Simulation summary

formula & symmetry & case & method & mean atomic volume [Å^3/atom] & measured \\
\hline
HfCrNbN3 & Imm2 & at 16 GPa & PBEsol & 9.7 & - \\
elemental antimony & Cmmm, No. 65 & - & PBEsol & 28.8 & Sb (R-3m): volume 30.14 Å³/atom (diffraction) \\
W6Mo & Fmmm, No. 69 & uniaxial strain ∥ [010]: +1.5% & EAM (force field) & 16.0 & - \\
Y2Zr2O5Se2 & I4/mmm, No. 139 & pressurized to 4 GPa & PBEsol & 16.6 & - \\
Cd2Hg3Se2Te3 & Imm2, No. 44 & (001) in-plane biaxial strain of -1.5% & PBEsol & 31.8 & - \\
Cr3TiSi4 & R3 & - & PBEsol & 12.5 & - \\
In2NP & P3m1, No. 156 & (10-10) in-plane biaxial strain of +0.8% & LDA & 19.9 & - \\
CdHgZnTe3 & P3m1, No. 156 & - & PET-MAD-S 1.6 (machine-learned potential) & 33.0 & - \\